crystal; space group; system; method; remark; heat of formation [eV per atom]; experiment
HfZrSi2O8; I-4m2, No. 119; -; DFT-PBE; -; -3.16; -
alpha-potassium borohydride; F-43m, No. 216; -; DFT-PBE; -; -0.40; formation enthalpy -227 kJ/mol, or -0.392 eV/atom (cubic, 298 K)
spinel Fe2MnO4; -; -; DFT (r2SCAN); "not the ground state; doubtful: it includes the strain energy of another functional's geometry"; -1.65; formation enthalpy -1228.8 kJ/mol, or -1.8194 eV/atom (cubic, 298 K)
BiCuSeO; P4/nmm, No. 129; -; DFT (r2SCAN); doubtful: it includes the strain energy of another functional's geometry; -0.75; -
orthorhombic TiNiSi; -; -; DFT (LDA); doubtful: it includes the strain energy of another functional's geometry; -0.90; -
La4CuNiO8; Cmmm, No. 65; -; DFT (r2SCAN); doubtful: it includes the strain energy of another functional's geometry; -2.94; -
Sr2CaHg3; P-3m1, No. 164; -; DFT-PBE; doubtful: it includes the strain energy of another functional's geometry; -0.51; -
MnP-type nickel monosilicide; -; -; DFT-PBEsol; doubtful: it includes the strain energy of another functional's geometry; -0.57; formation enthalpy -85.9 kJ/mol, or -0.445 eV/atom
Cs2Pb2Br5Cl; I4/mmm, No. 139; -; DFT (r2SCAN); -; -1.62; -
HfZrN2; P-3m1; -; rev-vdW-DF2; doubtful: it includes the strain energy of another functional's geometry; -2.03; -
TaW5; P2/m; -; DFT (LDA); -; -0.06; -
hexagonal molybdenum phosphide; -; -; DFT-PBEsol; -; -0.76; -
Zr2PtNi; P2_1/m, No. 11; -; MACE-MPA-0 (machine-learned potential); -; -0.75; -
NbTa3Se8; C2/m, No. 12; -; DFT-PBEsol; -; -0.65; -
orthorhombic platinum silicide; Pnma, No. 62; -; DFT-PBE; -; -0.67; formation enthalpy -120 kJ/mol (298.15 K)
Pb4S3O; Pm, No. 6; -; DFT (r2SCAN); doubtful: it includes the strain energy of another functional's geometry; -0.71; -
InGaC3N6; R3c; -; PET-MAD-S 1.6 (machine-learned potential); -; -0.11; -
Sr2HfO4; Pbam, No. 55; -; DFT-PBE; -; -3.17; -
AlInGaAs3; P1, No. 1; -; LAK; doubtful: it includes the strain energy of another functional's geometry; -0.49; -
FeCoNi; P3m1, No. 156; -; DFT-PBEsol; -; 0.04; -
AgCuI2; P2_1/m, No. 11; two-dimensional structure, 1 layer; PBE+D3(BJ); -; -0.23; -
GeTiO3; R-3, No. 148; -; DFT-PBEsol; -; -2.37; -
Sc3In2GaN6; R3; -; PW91; doubtful: it includes the strain energy of another functional's geometry; -0.91; -
GeBiSbTe4; R3m; -; DFT (LDA); -; -0.12; -